According to mBEEF, lithium aluminum diselenide (LiAlSe2) (I-42d, no. 122) has a volume of 23 Å³/atom.

At the mBEEF level, CrVO4-type InVO<sub>4</sub> (P = 15 GPa) shows a volume of 11 Å³/atom. Experiment gives InVO4 (Cmcm) at ambient pressure a volume of 13.53 Å³/atom (diffraction).

At the DFT (r2SCAN) level, MgAg2SnTe3Se (Ama2) shows a volume of 32 Å³/atom.

According to PET-OMat-S (machine-learned potential), BaSiTe3 (C2/m) has a volume of 38 Å³/atom.

According to DFT (r2SCAN), CaY<sub>2</sub>Au<sub>2</sub>AgIn<sub>3</sub> (No. 44) has a volume of 23 Å³/atom.

According to vdW-DF-cx, CaSnTe<sub>2</sub> (No. 123) has a volume of 32 Å³/atom.

At the PET-OMAD-S (machine-learned potential) level, B20 CrSi (-1.5% equibiaxial strain in (111)) shows a volume of 12 Å³/atom. As measured, unstrained CrSi (P213) has a volume of 12.33 Å³/atom (diffraction).

According to CHGNet 0.3.0 (machine-learned potential), SrCr2O5 (P21/m) has a volume of 14 Å³/atom.

According to DFT (PBEsol), RhRu<sub>7</sub> (No. 225) has a volume of 13 Å³/atom.

At the DFT (PBEsol) level, In<sub>2</sub>PAs (No. 115) shows a volume of 27 Å³/atom.

At the DFT (PBEsol) level, Ba<sub>2</sub>IrRhAs<sub>2</sub>F<sub>2</sub> (No. 115) shows a volume of 20 Å³/atom.

At the DFT (PBEsol) level, LaNi (Cmcm) (-2% biaxial strain in the (001) plane) shows a volume of 21 Å³/atom.

At the DFT-LDA level, MgHg3Te4 (P-43m) shows a volume of 33 Å³/atom.

According to DFT (PBEsol), ZrIn<sub>3</sub> (No. 139) has a volume of 22 Å³/atom.

At the DFT (PBEsol) level, Ga<sub>3</sub>Al<sub>5</sub>As<sub>8</sub> (No. 8) (ordering with Cm symmetry, 58% of pairs unlike) shows a volume of 23 Å³/atom.

At the PET-OMat-S (machine-learned potential) level, rock-salt HfN shows a volume of 12 Å³/atom. When HfN (Fm-3m) is measured, the volume is 11.53 Å³/atom (diffraction).

At the EAM (force field) level, B2 CoFe shows a volume of 11 Å³/atom. In the lab, it shows a volume of 11.66 Å³/atom (diffraction).

At the DFT (r2SCAN) level, Pd<sub>5</sub>Zn<sub>4</sub>Al (No. 123) shows a volume of 14 Å³/atom.

According to HISS, Sr<sub>2</sub>ZrAu<sub>3</sub>Sb<sub>4</sub> (No. 115) has a volume of 26 Å³/atom.

At the PBEsol+U level, Cs<sub>2</sub>UO<sub>4</sub> (No. 65) (+3% axial strain in the [100] direction) shows a volume of 27 Å³/atom.

According to r²SCAN+rVV10, C (R-3m) has a volume of 9 Å³/atom. In experiments on C (Fd-3m), the volume is 5.67 Å³/atom (diffraction).

At the PET-OMat-S (machine-learned potential) level, Hf<sub>2</sub>Ir<sub>2</sub>Co<sub>2</sub>InSi (No. 115) shows a volume of 16 Å³/atom.

According to r²SCAN+D3(BJ), C<sub>18</sub>H<sub>14</sub>N<sub>2</sub>S<sub>4</sub> (No. 14) has a volume of 11 Å³/atom. As measured, it has a volume of 11.28 Å³/atom (295 K, diffraction).

According to r²SCAN+D3(BJ), Nb2ZrSeTe5 (P3m1) (-1.2% biaxial strain in the (0001) plane) has a volume of 27 Å³/atom.

At the SCAN+rVV10 level, Ti<sub>2</sub>PtNiSi<sub>2</sub> (No. 160) (+1.2% axial strain in the [11-20] direction) shows a volume of 15 Å³/atom.

According to rev-vdW-DF2, C<sub>6</sub>N<sub>4</sub> (No. 14) (P = 6 GPa) has a volume of 12 Å³/atom.

According to PET-OMat-S (machine-learned potential), Mg<sub>4</sub>TiSnO<sub>8</sub> (No. 2) has a volume of 13 Å³/atom.

At the MACE-MPA-0 (machine-learned potential) level, BaSrLaTaO<sub>6</sub> (No. 8) (-3% axial strain in the [001] direction) shows a volume of 16 Å³/atom.

According to MACE-MPA-0 (machine-learned potential), PdAuSb2 (P-3m1) (at 4 GPa) has a volume of 22 Å³/atom.

At the DFT (PBEsol) level, PtFe<sub>6</sub>Ni<sub>7</sub> (No. 123) (P = 1.5 GPa) shows a volume of 11 Å³/atom.

At the MS-B86bl level, K<sub>2</sub>LiMnH<sub>6</sub> (No. 164) shows a volume of 14 Å³/atom.

According to DFT (r2SCAN), In<sub>5</sub>N<sub>3</sub>As<sub>2</sub> (No. 139) (P = 12 GPa) has a volume of 16 Å³/atom.